First-principles data

We ran PBE0 on rock-salt barium sulfide (Fm-3m) (+1.5% (111) biaxial strain, out-of-plane dimension fixed) and found that its computed band gap is 4.0 eV. Measurements on unstrained BaS (rock salt, Fm-3m) find a band gap of 3.8 eV. We ran HSE06 on B1 zinc oxide and found that its computed band gap is 2.7 eV. Measurements on ZnO (P63mc) find a band gap of 3.37 eV (powder, 10 K, photoluminescence). We ran HSE06@PBE on RbYS2 (R-3m) (+1.6% biaxial strain parallel to (0001)) and found that its computed band gap is 3.4 eV. When RbYS2 (R-3m) is measured, the optical gap is 4.04 eV (at room temperature, from photoluminescence excitation spectra, on an Eu-doped single crystal). When NiCuAl (P3m1) is calculated with LDA (VWN), the computed band gap is 0.0 eV. We ran LDA on zinc-blende aluminum arsenide (-2.25% (001) biaxial strain, out-of-plane dimension fixed) and found that its computed band gap is 1.3 eV. In experiments on unstrained AlAs (F-43m), the band gap is 2.15 eV (300 K). We ran HSE06 on AlBAs2 (R3m) (+1.6% (0001) biaxial strain, out-of-plane dimension fixed) and found that its computed band gap is 1.2 eV. We ran rev-vdW-DF2 on ScCuS2 (P3m1) (-0.8% uniaxial strain along [0001]) and found that its computed band gap is 0.9 eV. As measured, unstrained ScCuS2 (P3m1) has a band gap of 2.05 eV (powder, diffuse reflection spectroscopy). We ran GGA-PBE on LuAg2 (I4/mmm) and found that its computed band gap is 0.0 eV. When CuAu-ordered GaAs0.5P0.5 is calculated with WC, the computed band gap is 1.0 eV. Experiment gives GaAs0.5P0.5 (alloy, F-43m) a band gap of 2.05 eV. We ran mBJ on TiSi2C3 (P3m1) (-0.75% biaxial strain parallel to (0001)) and found that its computed band gap is 1.6 eV. We ran GGA-PBEsol on In2NSb (R3m) and found that its computed band gap is 0.0 eV. When OsSe2 (osmium diselenide) (P4_2/mnm) is calculated with PW91, the computed band gap is 0.0 eV. We ran MS2 on rock-salt BaSe (Fm-3m) and found that its computed band gap is 2.3 eV. In experiments on it, the band gap is 3.42 eV (NaCl type, single crystal, 2 K, indirect, X conduction band to Γ valence band). When NaYSe2 (R-3m) is calculated with HSE06@PBE, the computed band gap is 2.8 eV. When scheelite-type SrMoO4 (I41/a) is calculated with HSE06, the computed band gap is 5.2 eV. We ran HSE06@PBE on cristobalite-type BPO4 (I-4) (at 8 GPa) and found that its computed band gap is 9.9 eV. We ran LDA (VWN) on wurtzite AlN (P63mc) and found that its computed band gap is 4.2 eV. Experiment gives it a band gap of 6.2 eV (2H, direct). When HfZrNb2N4 (P-6m2) (at the lattice parameters of HfTaNb2N4) is calculated with LDA, the computed band gap is 0.0 eV. When GaBP2 (P-4m2) is calculated with HSE06, the computed band gap is 1.1 eV. When SrCd2As2 (P-3m1) (at the lattice parameters of BaCd2As2) is calculated with HSE06, the computed band gap is 0.8 eV. We ran HSE06@PBE on hexagonal zinc sulphide (+0.8% axial strain in the [0001] direction) and found that its computed band gap is 3.4 eV. Measurements on unstrained ZnS (2H, P63mc) find a band gap of 3.91 eV (2 K, gap at Gamma). When PbHgO2 (R-3m) (at the lattice parameters of BaHgO2) is calculated with GLLB-SC, the computed band gap is 3.1 eV. We ran PBE+D3(BJ) on cubic boron nitride (-4.5% (001) biaxial strain, out-of-plane dimension fixed) and found that its computed band gap is 4.1 eV. In the lab, unstrained BN (zincblende, F-43m) shows a band gap of 6.4 eV (300 K). When zinc-blende BeSe (F-43m) is calculated with HSE06@PBE, the computed band gap is 3.4 eV. Experiment gives it a band gap of 4.0 eV. When SnSi5 (I-4m2) (+1.5% biaxial strain in the (001) plane) is calculated with B3LYP, the computed band gap is 1.5 eV. We ran GW (G0W0@PBEsol) on B3N2P (I-4m2) (+2% biaxial strain parallel to (100)) and found that its computed band gap is 1.8 eV. We ran GGA-PBEsol on WSTe (F-43m) (on the lattice of ReSTe) and found that its computed band gap is 0.0 eV. We ran LDA on VNb3N4 (P-6m2) and found that its computed band gap is 0.0 eV. When hR3-calcium disilicide is calculated with r²SCAN, the computed band gap is 0.0 eV. Measurements on it find a band gap of 0 eV (3-layer polytype, metallic, no gap). We ran B3LYP on zinc-blende GaP (F-43m) (at 4 GPa) and found that its computed band gap is 2.8 eV. In the lab, GaP (F-43m) at ambient pressure shows a band gap of 2.26 eV (approximate). When MoVC (P3m1) is calculated with GGA-PBE, the computed band gap is 0.0 eV. Measurements on MoVC (hexagonal) find a band gap of 0 eV (a metal, no gap). When wurtzite beryllium oxide is calculated with GW (G0W0@PBE), the computed band gap is 10.4 eV. Experiment gives BeO (P63mc) a band gap of 10.5 eV (wurtzite, approximate value).